## GaBSb2 in P-4m2, #115
PBEsol results
cell volume per atom: 22.7 Å³ per atom

## rock-salt CaO in Fm-3m, at 9 GPa
rigid-ion Morse (force field) results
cell volume per atom: 12.8 Å³ per atom
experiment: CaO (Fm-3m) at ambient pressure: volume 13.92 Å³/atom (300 K, diffraction)